Computed values

formula, symmetry, system, method, remark, result, measured
C40 niobium disilicide, #180, -, HSEsol, -, lattice constant a 4.751 Å; lattice constant c 6.539 Å, "a = 4.795, c = 6.589 Å (CrSi2 type)"
β-potassium hexafluoroaluminate, -, -, r2SCAN+rVV10, -, lattice constant a 13.164 Å; lattice constant c 8.518 Å, -
ZnSO4·7H2O, #19, -, DFT-LDA, -, volume 8 Å³/atom, -
strontium aluminate (SrAl2O4), #4, -, rVV10, -, lattice constant a 5.221 Å; lattice constant b 8.888 Å; lattice constant c 8.491 Å; cell angle β 93.54 degrees, "a = 8.447, b = 8.816, c = 5.163 Å (diffraction, on the paper's own axes)"
Li2SO4·H2O, #4, -, RPBE, -, electronic permittivity 2.14, -
C16 Zr2Ni, #140, -, revPBE+D3, -, magnetic moment 0.0 μB/atom, -
BaNd2CuO5, #127, -, BLYP, -, static dielectric constant 30, "static permittivity 22.1 (ceramic, microwave frequency)"
B1 rubidium chloride, -, -, revPBE+D3, -, electronic permittivity 2.26, "electronic permittivity 2.19 (NaCl structure, square of refractive index)"
BiTaO4, Pnna, -, BLYP, "of the electrons alone, at long wavelengths", refractive index 2.36; birefringence 0.0660, -
cesium metavanadate (CsVO3), #57, using the r²SCAN-relaxed structure, DD-RSH-CAM with spin-orbit coupling, -, calculated band gap 7.1 eV, "band gap 3.1 eV (powder, 295 K, diffuse reflectance)"
chalcopyrite zinc silicon phosphide, -, using the r²SCAN-relaxed structure, HSE, on the structure from r²SCAN, electronic permittivity 8.87, "electronic permittivity 9.26 (in the basal plane, 300 K, infrared reflectivity)"
santarosaite (copper metaborate), -, -, r2SCAN+D4, -, formation energy -2.1 eV/atom, -
alamosite (lead metasilicate), -, -, GGA-PBEsol, -, formation energy -2.2 eV/atom, formation enthalpy -273.83 kcal/mol (alamosite)
CsCl-type LuPd, -, -, HSE06+D3, -, formation energy -1.0 eV/atom, -
hexagonal ReB2, P63/mmc, -, optB86b-vdW, -, isotropic shear modulus 273 GPa; isotropic Young's modulus 648 GPa; isotropic Poisson's ratio 0.185; elastic constant C11 642 GPa; elastic constant C12 161 GPa; elastic constant C13 127 GPa, "shear modulus 273 GPa (hexagonal ReB2 type, 295 K, resonant ultrasound spectroscopy), Young's modulus 712 GPa, Poisson's ratio 0.163 (polycrystal, 300 K, resonant ultrasound spectroscopy), C11 674 GPa (hexagonal ReB2 type, 295 K, resonant ultrasound spectroscopy), C12 192 GPa (hexagonal ReB2 type, 295 K, resonant ultrasound spectroscopy), C13 185 GPa (295 K, resonant ultrasound spectroscopy)"
inverse spinel magnesium ferrite, #74, -, HSE, -, highest phonon at Γ with LO-TO splitting 737 cm⁻¹, -
rocksalt potassium chloride, #225, -, HSE, -, electronic permittivity 2.19, "electronic permittivity 2.13 (rock-salt, square of optical refractive index)"
δ-tungsten carbide, -, -, r²SCAN, -, bulk modulus 407 GPa, bulk modulus 439 GPa (hexagonal)
manganese metasilicate clinopyroxene, -, -, RPBE, -, formation energy -2.1 eV/atom, MnSiO3 (P-1): formation enthalpy -301.3 kcal/mol (298 K)
AlB2-type chromium diboride, -, -, revTPSS, -, elastic constant C33 451 GPa; elastic constant C44 182 GPa; elastic constant C66 251 GPa, "C33 343.3 GPa (single crystal, 300 K, rectangular parallelepiped resonance), C44 143.1 GPa (single crystal, 300 K, rectangular parallelepiped resonance), C66 233.2 GPa (single crystal, 300 K, rectangular parallelepiped resonance)"
ErPdSb, #216, -, LAK, -, isotropic shear modulus 46.3 GPa; isotropic Young's modulus 118 GPa; isotropic Poisson's ratio 0.279; elastic constant C11 140 GPa; elastic constant C12 64.1 GPa; elastic constant C13 64.1 GPa, "Young's modulus 123 GPa (half-Heusler, polycrystal, spark plasma sintered, PEM)"
ScNi2, Fd-3m, -, r2SCAN+rVV10, -, volume 13 Å³/atom, volume 13.72 Å³/atom (diffraction)
perovskite potassium magnesium fluoride, -, -, LAK, -, calculated band gap 8.3 eV, -
spinel zinc chromite, -, -, r²SCAN, -, calculated band gap 2.6 eV, -
rocksalt cesium fluoride, -, -, BLYP, "of the electrons alone, at long wavelengths", refractive index 1.49; birefringence 0.000, refractive index 1.48 (at 390 nm)
CuFeSe2, P-42m, -, HSE, -, formation energy -0.5 eV/atom, -
GdRu2, #194, -, r²SCAN, -, cohesive energy 5.79 eV per atom, -
rocksalt potassium fluoride, -, -, rev-vdW-DF2, -, longitudinal speed of sound 4.76 km/s; transverse speed of sound 2.69 km/s; Debye temperature 328 K, "longitudinal speed of sound 4.63 km/s (rock salt, 300 K, Hill average of single-crystal constants, ultrasonic pulse), transverse speed of sound 2.571 km/s (rock salt, 295 K, Hill average of single-crystal constants, ultrasonic pulse), Debye temperature 340 K (calorimetric)"
zincblende indium arsenide, -, -, vdW-DF-cx, -, isotropic shear modulus 25.4 GPa; isotropic Young's modulus 66.0 GPa; isotropic Poisson's ratio 0.298; elastic constant C11 76.1 GPa; elastic constant C12 43.5 GPa; elastic constant C13 43.5 GPa, "shear modulus 29.5 GPa (isotropic average of measured elastic constants), Young's modulus 76 GPa (polycrystal), Poisson's ratio 0.3, C11 83.29 GPa (zinc blende, 300 K), C12 45.3 GPa"
tetragonal CsAuI3 perovskite, -, geometry: r2SCAN-rVV10, r2SCANh, -, calculated band gap 0.8 eV, band gap 1.31 eV
La3S4, I-43d, -, revPBE+D3, -, bulk modulus 83 GPa, bulk modulus 74 GPa
alpha-manganese(III) oxide, #61, -, vdW-DF3-opt2, -, spin moment of Mn 3.21 μB, "ordered moment 3.5 μB (for Mn, 2 K, neutron powder diffraction)"